LaBiSe (P4/nmm) by r²SCAN+rVV10 -> E_form -1.7 eV per atom
Sr₅Ge₂P (I4/mcm) by r2SCAN -> E_form -0.8 eV per atom
zinc blende indium monoantimonide by revTPSS -> E_form 0.0 eV per atom; vs expt.: formation enthalpy = -34.1 kJ/mol (298 K, tin solution calorimetry)
K₂NpSnBr₈ (P2/m) by r²SCAN+rVV10 -> E_form -1.5 eV per atom